| Compound | Symmetry | Functional | Atomic volume [A^3/atom] | measured |
|---|---|---|---|---|
| SrCaTi$_{2}$O$_{6}$ | Cmcm | r2SCAN+rVV10 | 11.5 | - |
| CuIn$_{5}$Se$_{8}$ | P$\bar{4}$ | r2SCAN | 28.1 | - |
| TlHg2SbF6 | P-31m | r2SCAN+rVV10 | 20.0 | - |
| HfZrSeS5 | Pm | r2SCAN+rVV10 | 21.2 | - |
| Cu$_{2}$SiSe$_{4}$ | I$\bar{4}$2m | r2SCAN | 22.1 | - |
| potassium hexatitanate (K$_{2}$Ti$_{6}$O$_{13}$) | C2/m | HSE06 | 13.8 | - |
| BaAg$_{2}$GeSi | I4mm | r2SCAN | 22.4 | - |
| tin tungstate (SnWO$_{4}$) | Pc | r2SCAN | 15.9 | SnWO4 (Pnna): volume = 13.65 Å³/atom (diffraction) |
| CaCuBi | P6$_{3}$mc | PBE | 24.4 | - |
| BaPd3Be2 | P6/mmm | r2SCAN | 16.4 | - |
| MgCuSn | P4/nmm | r2SCAN | 19.3 | MgCuSn (F-43m): volume = 20.09 Å³/atom (diffraction) |
| SrCuGa | P$\bar{6}$m2 | r2SCAN | 23.7 | - |
| LaAu3Al2 | P6/mmm | r2SCAN | 20.1 | - |
| TiBe$_{2}$B$_{4}$ | Immm | r2SCAN | 7.9 | - |
| CsWO$_{2}$(AsO$_{4}$) | Fddd | r2SCAN | 16.7 | - |
| NbO$_{2}$(ClO$_{2}$) | Cc | r2SCAN+rVV10 | 14.7 | - |
| In$_{4}$Te$_{5}$ | P$\bar{3}$m1 | r2SCAN+rVV10 | 30.7 | - |
| Li$_{2}$PtP | P6$_{3}$/mmc | PBEsol | 14.2 | - |
| PtSnGe | F$\bar{4}$3m | PBEsol | 20.3 | - |
| KBi | P4/mmm | r2SCAN+rVV10 | 33.1 | - |
| Cs5AgCl4 | R-3m | r2SCAN | 45.0 | - |
| ThAgSbO | P4/nmm | r2SCAN | 20.6 | - |
| RbTlO$_{2}$ | R$\bar{3}$m | r2SCAN+rVV10 | 16.6 | - |
| LiPaN$_{2}$ | R$\bar{3}$m | optB86b-vdW | 12.5 | - |
| KCuIn2S4 | I-4 | r2SCAN | 25.5 | - |
| ThRu$_{2}$P$_{2}$ | P$\bar{3}$m1 | PBEsol | 17.6 | - |
| Ac3AlC | Pm-3m | r2SCAN | 32.4 | - |
| Li$_{3}$BiBr$_{3}$Cl$_{3}$ | P31m | r2SCAN | 27.2 | - |
| SrGa$_{4}$O$_{7}$ | C2/c | r2SCAN | 14.2 | volume = 14.11 Å³/atom (diffraction) |
| K$_{2}$GeCl$_{4}$F$_{2}$ | C2/m | r2SCAN | 23.2 | - |
| NaMgSb | P6$_{3}$mc | r2SCAN | 25.8 | NaMgSb (P4/nmm): volume = 27.57 Å³/atom (diffraction) |
| Li$_{2}$Si$_{7}$O$_{15}$ | Aem2 | r2SCAN+rVV10 | 13.3 | - |